| Crystal | Symmetry | System | Functional | Remark | Calculated band gap [eV] | experiment |
|---|---|---|---|---|---|---|
| TaO2 | P63/mmc | - | LDA | - | 0.00 | TaO2 (P42/mnm): band gap 0.3 eV (film, spectroscopic ellipsometry) |
| HfSnS4 | P-3m1 | - | LDA | - | 0.66 | - |
| Ag2MgHgAs2S6 | P1 | +1.5% uniaxial deformation along [100] | HSE06+D3(BJ) | - | 2.40 | - |
| BaTiO2S | P4/mmm | - | HSE06 | - | 1.53 | - |
| Ge3Si | R3m | - | PBEsol | - | 0.30 | - |
| Al2PAs | R3m | (11-20) biaxial strain, ε = +2.25% | HSE06@PBE | - | 1.88 | - |
| La2MnSb4 | P-4m2 | strained +1.8% in shear between [100] and [001] | LDA | - | 0.00 | - |
| YIn2BN4 | I4/mmm | - | PBE | - | 0.59 | - |
| ZrOHCl | Pmm2 | (001) biaxial strain, ε = +1.6% | PBE | - | 0.00 | - |
| KNbO3 | Pm-3m | - | GW (G₀W₀@PBE) | - | 2.26 | - |
| Sc7InN8 | Cmmm | - | LAK | - | 0.86 | - |
| Pd5CoSi2Ge | Amm2 | -2% uniaxial deformation along [100] | PBEsol | - | 0.00 | - |
| K5AgS3 | P-62m | -1.5% biaxial strain in the (0001) plane | HSE06@PBE | - | 2.15 | - |
| CoPtSi2 | Pmc21 | - | optB88-vdW | - | 0.00 | - |
| K2SeO | P63mc | +1.6% uniaxial strain along [0001] | PBEsol | - | 0.84 | - |
| LaSc | P4/mmm | +2% biaxial strain in the (001) plane | r2SCAN | doubtful: it relaxed to a cell whose proportions differ from the given one's by over 8% | 0.00 | - |